First-principles data

Be2SnSiP4 (I-4) by evGW@r2SCAN => calculated energy band gap 1.89 eV
CuNbO3 (C2/m), biaxially strained by +1.6% in the (001) plane by r2SCAN (remark: doubtful) => average high-frequency dielectric constant 5.755, long-wavelength index of refraction (isotropic average) 2.399
In3Al3As2Sb4 (P3m1) by PBEsol (remark: without LO-TO splitting) => ω_max(Γ) 345 1/cm
SbSeO (I4/mmm) by r2SCAN (remark: without LO-TO splitting) => ω_max(Γ) 382 1/cm
rock-salt TiN by PBEsol => average volume per atom 9.3 Å3/atom; vs measured: volume = 9.49 Å³/atom (diffraction)
AlGa2NAs2 (Imm2), uniaxial strain ∥ [100]: +0.75% by M08-SO => calculated energy band gap 2.62 eV
AgPtCu (P4/nmm), using the CoPtCu cell parameters by r2SCAN => average nearest-neighbor distance 2.513 angstrom, average nearest-neighbor distance at the 12-coordinate Ag site 2.714 angstrom
LiO (P-62m), +1% uniaxial strain along [1-100] by LDA => E(ε) − E(0) 0.344 meV atom⁻¹, tension-positive uniaxial stress 1.647 GPa
WGe2 (I4/mmm), uniaxial strain ∥ [100]: +0.75% by r2SCAN => average volume per atom 15.1 Å3/atom
In3GaAsPSb2 (Cm) by HSE06 => average volume per atom 29.3 Å3/atom
rock-salt ZrN (Fm-3m), biaxially strained by +0.8% in the (110) plane by HSE06 => calculated energy band gap 0.00 eV; vs measured: unstrained ZrN (Fm-3m): band gap = 0 eV (a metal, no gap)
Cr5S4 (I4/m) by PET-OMat-S (machine-learned potential) (remark: not the ground state) => elastic tensor component C44 102.2 GPa, Poisson's ratio νH in the Hill approximation 0.056, longitudinal sound velocity vl (polycrystalline) 5.673 km s⁻¹, vt (polycrystal) 3.891 km s⁻¹, Debye temperature (elastic) 530.6 K